Computed values

Sb3As5O12 in P1 was studied in PBE+D3(BJ), where its formation energy equals -1.3 eV/atom. A two-dimensional (2D) nanosheet of ReSTe was studied in RPBE, where its density of states within about 0.2 eV of the Fermi level equals 0.928 states/eV per atom. Within HSE06, Ba2YTaO6 in Fm-3m is found to have a calculated smallest direct gap of 4.972 eV. Experiment gives it a band gap of 4.6 eV (powder, diffuse reflectance). MgZnHf2O6 in R3 was studied in PBE (remark: doubtful), where its hole mass (harmonic mean over directions) equals 2.243 m_e. AuCuIn2O4 in C2/m (-2.4% [100] uniaxial strain) was studied in PBEsol, where its energy relative to the unstrained cell equals 4.762 meV/atom and its uniaxial stress, positive in tension equals -4.100 GPa. Within PBEsol, Mg3Cd3P4 in P-42m is found to have a formation energy of -0.2 eV/atom. Within PET-OMat-S (machine-learned potential), SnSi7 in Pm (on the lattice of GeSi7) is found to have a bulk modulus of 100 GPa. HfSc3N4 in Pm-3m (+1.5% [001] uniaxial strain) was studied in PBE, where its density equals 6.616 g/cm³, its mean distance to the nearest neighbour equals 2.250 Å, its shortest distance from Hf to its first shell of neighbours equals 2.250 Å, its longest distance from Hf to its first shell of neighbours equals 2.290 Å and its mean transverse strain equals -0.295 %. Within LDA, lonsdaleite (C) in P63/mmc is found to have a hole mass (harmonic mean over directions) of 0.464 m_e. Experiment gives C (diamond, Fd-3m) a hole mass of 1.1 m_e (300 K). Within PBE+D3(BJ), ZnSnO3 in R32 is found to have an elastic Debye temperature of 419.4 K. Ge2SnTiO6 in P4/mmm was studied in PBE (remark: doubtful), where its hole mass (harmonic mean over directions) equals 1.531 m_e. ScZnAlO4 in R3m (+2% biaxial strain parallel to (0001), zero out-of-plane strain) was studied in PBEsol, where its lowest optical phonon at the zone centre (negative if imaginary) equals 109.1 cm⁻¹.